r²SCAN gives Ni2PbSi (Pbcm) an E_f of -0.2 eV/atom.

r²SCAN predicts that Cu3VTe3Se (R3m) has a ρ_calc of 5.90 g/cm^3, a decomposition energy (negative if stable) of 2 meV/atom and a cohesion energy of 3.58 eV/atom.

r²SCAN predicts that La2ZnGa3 (Fmmm) has a net magnetization of 0.1 μ_B/atom.

r2SCAN+U predicts that Cu2VO5 (P2_1/c, no. 14) has an E_f of -1.3 eV/atom.

r2SCAN+U gives beta-BiFeO3 (Pnma) a computed Eg^dir of 2.25 eV.

AFQMC on cohesion (with the RPA's size correction) predicts that ZnGaAlTe4 (I-4, no. 82) has an E_coh (AFQMC) of 3.011 eV/atom and a proportion of the cohesion energy arising from correlation effects of 46 %.

r²SCAN predicts that MnFe2 (Cmcm, no. 63) (remark: not an altermagnet) has a current spin polarization along the optimal direction of 0.00 %, a largest altermagnetic splitting between spin-up and spin-down bands of 0.00 eV and a mean altermagnetic band splitting of 0.000 eV.

HSE gives Li3Ni4SbO8 (I4/mmm, no. 139) an E_f of -1.7 eV/atom.

r²SCAN gives Cu2InBS4 (I-42m) a ρ_calc of 4.58 g/cm^3, a decomposition energy (negative if stable) of 20 meV/atom and a cohesion energy of 4.05 eV/atom.

r²SCAN predicts that the (113) Ce2Rh4Pt2B surface (P4/mmm, no. 123) has a work function of 3.8 eV.

r²SCAN gives the (10-11) surface of Sc4SiN3 (P63/mmc) a surface energy per unit area of 1.7 J m⁻².

r²SCAN predicts that CsCO2N4 (P-1) has an E_f of -0.2 eV/atom.

r²SCAN gives Ba3Sb2O8 (R-3m, no. 166) a ρ_calc of 5.70 g/cm^3, a decomposition energy (negative if stable) of 60 meV/atom and a cohesion energy of 4.94 eV/atom.

r2SCAN+U predicts that InVO2 (C2/m) has a K0 of 138 GPa.

Measurements on CaMoO3 (Pnma) find a formation enthalpy of -299.4 kcal/mol (298 K). r2SCAN+U+rVV10 predicts that perovskite CaMoO3 has an E_f of -2.6 eV/atom.

r²SCAN predicts that anti-CdI2-type Ti2O (P-3m1) has a computed bandgap of 0.0 eV.

r²SCAN gives fresnoite-type Ba2VSi2O8 an E_f of -3.1 eV/atom.

optB86b-vdW gives YAlC (Cmcm, no. 63) an average volume per atom of 16 Å^3/atom.

r²SCAN gives ScZr2N3 (Immm, no. 71) a K0 of 248 GPa.

r²SCAN predicts that H-phase Ti2CS has a net magnetization of 0.0 μ_B/atom.

Experiment gives RuGa (Pm-3m) a volume of 13.64 Å³/atom (diffraction). r²SCAN gives B2 RuGa (Pm-3m) an average volume per atom of 13 Å^3/atom.

r²SCAN gives TaCo2B (Pnma) an E_f of -0.4 eV/atom.

r²SCAN gives Ba2Ir3O8 (C2/m, no. 12) an E_f of -1.6 eV/atom.

r²SCAN predicts that Ni4GeB (P2_1/m, no. 11) has a net magnetization of 0.0 μ_B/atom.

r²SCAN gives Zn2SnGeP4 (I-4, no. 82) an average volume per atom of 21 Å^3/atom.

r²SCAN predicts that Ti3SiN2 (P6_3/mmc, no. 194) has a net magnetization of 0.0 μ_B/atom.

r2SCAN+rVV10 predicts that CdIn2GeN4 (I-42m, no. 121) has a net magnetization of 0.0 μ_B/atom.

r2SCAN+rVV10 gives KCu2NbS4 (Ama2, no. 40) a ρ_calc of 3.53 g/cm^3, a decomposition energy (negative if stable) of -10 meV/atom and a cohesion energy of 4.51 eV/atom.

r²SCAN predicts that AuAsO4 (C2/c, no. 15) has a shear modulus of elasticity of 16 GPa and an elastic modulus of 40 GPa.

spin-polarised G₀W₀@HSE06 (with PBEsol+U's spin-orbit coupling added) predicts that V2WO6 (P4_2/mnm, no. 136) has an energy separation between spin-up and spin-down conduction band minima from one-shot GW on HSE06 with spin-orbit interaction of 0.00 eV, an Eg (HSE06+G0W0+SOC) of 2.12 eV and an offset of the lowest unoccupied d level above the conduction band edge from HSE06-based G₀W₀ including spin-orbit coupling of 0.00 eV.

r2SCAN+U+rVV10 gives SrCeV2O8 (I-4m2, no. 119) a K0 of 118 GPa.

r2SCAN+U gives SrLaFeO4 (I4mm, no. 107) a ρ_calc of 6.04 g/cm^3 and a decomposition energy (negative if stable) of 11 meV/atom.